stishovite (SiO2) (P42/mnm): calculated and measured properties

Longitudinal speed of sound
- calculated, SevenNet-0 (machine-learned potential): 11.91 km/s
- calculated, CHGNet 0.3.0 (machine-learned potential): 9.902 km/s
- calculated, r2SCAN+D3(BJ)-ATM: 12.03 km/s
- calculated, r²SCAN: 11.98 km/s
- calculated, PBE: 11.42 km/s
- calculated, PET-OMat-S (machine-learned potential): 11.3 km/s
- calculated, PET-MAD-S 1.6 (machine-learned potential): 11.7 km/s
- calculated, MACE-MPA-0 (machine-learned potential): 11.6 km/s
- calculated, PET-OMAD-S (machine-learned potential): 11.43 km/s
- calculated, PBEsol: 11.67 km/s
- calculated, LDA: 11.86 km/s
- calculated, BLYP: 11.15 km/s
- calculated, rigid-ion Morse (force field): 11.09 km/s
- measured: 11.7 km/s (stishovite, 298 K, isotropic average from elastic moduli)
- measured: 11.771 km/s (stishovite, single crystal, 298 K, Hill average from single-crystal constants, Brillouin scattering)

Thermal expansion at 300 K
- calculated, LDA: 3.675 10⁻⁶/K
- calculated, PET-OMAD-S (machine-learned potential): 4.545 10⁻⁶/K
- calculated, PBEsol: 4.184 10⁻⁶/K
- calculated, r²SCAN: 3.888 10⁻⁶/K
- measured: 8 10⁻⁶/K (stishovite, along a, 291 to 773 K)

Shear modulus
- calculated, SevenNet-0 (machine-learned potential): 207.6 GPa
- calculated, r²SCAN: 226 GPa
- calculated, r2SCAN+D3(BJ)-ATM: 229.1 GPa
- calculated, rigid-ion Morse (force field): 144.5 GPa
- calculated, PET-MAD-S 1.6 (machine-learned potential): 221.6 GPa
- calculated, MACE-MPA-0 (machine-learned potential): 202.3 GPa
- calculated, CHGNet 0.3.0 (machine-learned potential): 147.6 GPa
- calculated, PET-OMAD-S (machine-learned potential): 203.4 GPa
- calculated, r2SCAN+rVV10: 228 GPa
- calculated, BLYP: 186.7 GPa
- calculated, PET-OMat-S (machine-learned potential): 196.2 GPa
- calculated, LDA: 219.9 GPa
- calculated, PBEsol: 211.3 GPa
- calculated, PBE: 201.6 GPa
- measured: 220 GPa (stishovite)
- measured: 220.3 GPa (single crystal, Hill average of measured single-crystal constants)